According to r2SCAN+D3(BJ), CaAgSeBr (space group R-3m) has a direction-averaged hole mass mh (harmonic mean) of 0.790 mₑ.
At the DFT-r2SCAN level, NaHF (space group #12) shows an atomic volume of 12 Å³ per atom.
According to PET-MAD-S 1.6 (machine-learned potential), SnCdK2S4 (space group #121) (+1.5% equibiaxial strain in (110), other strain components zero) has a strain energy of 2.574 meV per atom and a direction-averaged in-plane stress σip (positive for tension) of 1.051 GPa.
According to SOGGA, wurtzite CdSe (ε = -2.25% along [11-20], all other strain components zero) has a computed energy gap of 0.6 eV. As measured, unstrained CdSe (P63mc) has a band gap of 1.7 eV (bulk).
According to DFT-HSE06, MnTiBaP2O (space group #47) (remark: doubtful) has an E_f of -1.5 eV/atom.
According to r2SCAN+SOC, Zn4PdIr2 (space group #139) has an atomic volume of 15 Å³ per atom.
According to DFT-PBEsol, CaLiTeI (space group #160) has a modulus of rigidity (Hill average) of 3.25 GPa, a Young's modulus (Voigt–Reuss–Hill average) of 9.17 GPa, an elastic constant C11 of 22.13 GPa, an elastic constant C12 of 14.89 GPa and an elastic constant C13 of 13.72 GPa.
At the DFT-HSE06 level, Zn2HgBeMg2TeS5 (space group #1) (remark: doubtful: it includes the strain energy of another functional's geometry) shows an E_f of -1.0 eV/atom.
At the HISS level, Al4GaInPd4 (space group #12) (-3% axial strain in the [001] direction) shows an atomic volume of 16 Å³ per atom.
According to PET-MAD-S 1.6 (machine-learned potential), SnPbSSe (space group #166) (ε_biax = -2% in the (0001) plane) has a strain energy of 4.431 meV per atom and a direction-averaged in-plane stress σip (positive for tension) of -1.306 GPa.
According to M11-L, Ag3Pt5 (space group Amm2) (remark: doubtful) has a density of states within about 0.2 eV of the Fermi energy of 0.476 states/eV per atom.
At the GFN1-xTB (tight binding) level, Ga7NAs6 (space group #119) shows a lowest zone-center optical phonon frequency (negative if imaginary) of 39.74 cm-1.
At the DFT-PBEsol level, Ga2CaSiN4 (space group #121) shows an atomic volume of 12 Å³ per atom.
According to DFT-PBEsol, thortveitite (Sc2Si2O7) (space group #12) (ε_biax = +2.4% in the (001) plane) has an atomic volume of 12 Å³ per atom. Experiment gives unstrained Sc2Si2O7 (C2/m) a volume of 11.47 Å³/atom (diffraction).
At the rVV10 level, Hf2AlY3N4 (space group #8) shows an atomic volume of 16 Å³ per atom.
At the DFT-r2SCAN level, Cu2Rb2SeTe (space group #187) shows an atomic volume of 29 Å³ per atom.
At the DFT (LDA) level, MgCN2 (space group #119) (remark: without LO-TO splitting) shows an ω_max(Γ) of 2147 cm-1.
According to BEEF-vdW, Ti3FeIrGa3 (space group P-6) has an atomic volume of 15 Å³ per atom.
According to EV93, stannite SnZnCu2S4 has a computed energy gap of 0.4 eV.
At the DFT-r2SCAN level, PtPd4La (space group #65) shows a density of states within about 0.2 eV of the Fermi energy of 0.698 states/eV per atom, a Drude ħω_p (rms average over x, y and z) of 4.355 eV and a ⟨ρλ⟩ (orientational average) of 11.77 10⁻¹⁶ Ω m².
At the DFT-PBEsol level, PtIrPr (space group #74) (-3% axial strain in the [100] direction) shows a unit-cell parameter a of 5.159 angstrom, a cell length b of 5.414 angstrom, a mean nearest-neighbor separation of 2.778 angstrom and a maximum first-shell bond length around iridium of 2.707 angstrom.
According to PET-OMat-S+D3(BJ) (machine-learned potential), CdRbSbBr5Cl (space group #1) has an isotropic aggregate VS of 1.078 km s⁻¹ and an elastic Debye temperature θD of 109.2 K.
At the N12 level, trirutile Bi2MgO6 (+3% axial strain in the [001] direction) shows an atomic volume of 13 Å³ per atom.
According to BEEF-vdW, Cu3AgRu2 (space group #38) (P = 6 GPa) has an atomic volume of 14 Å³ per atom.
At the DD-r2SCANH level, Al2InScN4 (space group #115) (P = 5 GPa) shows a computed Eg^dir of 3.814 eV.
At the DFT-HSE06 level, CaC2-type BaO2 (sheared by +1.5% between the [001] and [110] axes) shows a computed Eg^dir of 3.798 eV, a strain energy of 0.333 meV per atom and a shearing stress (τ) of 0.502 GPa.
According to DFT-PBEsol, Li3H3I2ClBr3 (space group #8) (ε_biax = +1% in the (001) plane) has an ε(0) of 6.
According to DFT-r2SCAN, ZnAu2Mg3 (space group #123) has an atomic volume of 17 Å³ per atom.
According to DFT-HSE06, RbCaSbI6 (space group P312) (+0.75% biaxial strain in the (0001) plane) has a unit-cell parameter a of 8.024 angstrom, a lattice parameter c of 8.061 angstrom, a density of 3.727 g/cm³, a mean nearest-neighbor separation of 3.126 angstrom, a shortest Rb–neighbor distance in the first coordination shell of 3.743 angstrom and a maximum first-shell bond length around rubidium of 3.743 angstrom.
According to DFT-r2SCAN, NaLi3Sr2Te4 (space group Cm) has a direction-averaged hole mass mh (harmonic mean) of 0.501 mₑ.
At the DFT-r2SCAN level, 4H-ZnS (sheared by +2.25% between the [1-100] and [11-20] axes) shows a strain energy of 1.077 meV per atom and a shearing stress (τ) of 0.780 GPa.
According to DFT-r2SCAN, CoMnYGe2 (space group #22) has a density of states within about 0.4 eV of the Fermi energy of 0.542 states/eV per atom, a spin polarisation in the vicinity of the Fermi level of -21.27 %, a highest zone-center phonon frequency of the computed cell of 277.2 cm-1 and a maximum spin magnetic moment on a single atom of 3.566 μ_B.